DFT results

At the r2SCAN+D4 level, NH4HPCl3 in No. 4 shows a calculated least direct gap of 4.29 eV.
According to DFT (r2SCAN), RbPdAuCl4 in No. 123 has a density of 3.80 g/cm³, an energy above competing phases of 192 meV/atom, a cohesive energy of 2.79 eV/atom and a states at Fermi level of 0.16 per eV per atom.
According to hybrid DFT (HSE06), ThIrSb in F-43m has a calculated least direct gap of 1.07 eV.
At the r2SCAN+U level, Rb2MgCrF6 in P4/mbm shows a formation energy of -3.21 eV per atom.
According to DFT (r2SCAN), YHfTaO6 in No. 7 has a formation energy of -3.59 eV per atom.
According to hybrid DFT (HSE06), CsLi2BP2 in No. 139 has a calculated band gap of 2.44 eV.
At the DFT (r2SCAN) level, Cs2InBi in I-4 (no spin) shows a density of 4.67 g/cm³ and a cohesive energy of 1.89 eV/atom.
At the r2SCAN+D4 level, Li4BiS2Br3 in No. 156 shows a formation energy of -1.38 eV per atom.
At the DFT (PBE) level, VCr2SiB4 in Pmmm shows a formation energy of -0.55 eV per atom.
At the DFT (r2SCAN) level, Cr2VO6 in No. 136 shows a formation energy of -2.36 eV per atom.
According to DFT (PBE), NaCuHf2Se5 in No. 63 has a net magnetic moment of 0.00 μB per atom.
At the DFT (r2SCAN) level, Y2MgBe4S in R-3m shows a density of 3.50 g/cm³, an energy above competing phases of 136 meV/atom, a cohesive energy of 4.08 eV/atom and a states at Fermi level of 0.39 per eV per atom.
According to DFT (r2SCAN), LuMn5Bi6 in No. 12 has a formation energy of -0.14 eV per atom.
At the DFT (r2SCAN) level, strontium pyroborate in No. 2 shows a volume of 14.0 Å³ per atom. In experiments on Sr2B2O5 (P21/c), the volume is 13.58 Å³/atom (diffraction).
According to DFT (PBE), VCo in P4/mmm has a formation energy of -0.14 eV per atom.
According to r2SCAN+U, Mn3Mo3O8 in No. 12 has a volume of 12.2 Å³ per atom.
According to r2SCAN+rVV10, Ba2ScBi6 in Fm-3m has a calculated band gap of 0.00 eV.
According to hybrid DFT (HSE06), Cs5AuSe2 in No. 44 has a calculated band gap of 2.47 eV.
At the r2SCAN+rVV10 level, Ca2FeCoB2 in No. 115 (remark: the magnetic order is undecided) shows a largest atomic moment of 0.99 μB, a magnetisation of 0.00 T, a size of the spin polarisation at Fermi level of 0.0 % and a lead of parallel spins over the best other order of -3 meV per magnetic atom.
At the DFT (r2SCAN) level, NaTe in No. 140 shows a volume of 29.3 Å³ per atom.
According to hybrid DFT (HSE06), Li2ZnSiS4 in No. 82 has a calculated least direct gap of 4.53 eV.
According to DFT (r2SCAN), KNaLiP in No. 216 has a volume of 20.6 Å³ per atom.
At the DFT (r2SCAN) level, NbCoB in No. 139 shows a net magnetic moment of 0.00 μB per atom.
According to DFT (r2SCAN), Rb3K7Cd3O8 in No. 8 has a formation energy of -1.20 eV per atom.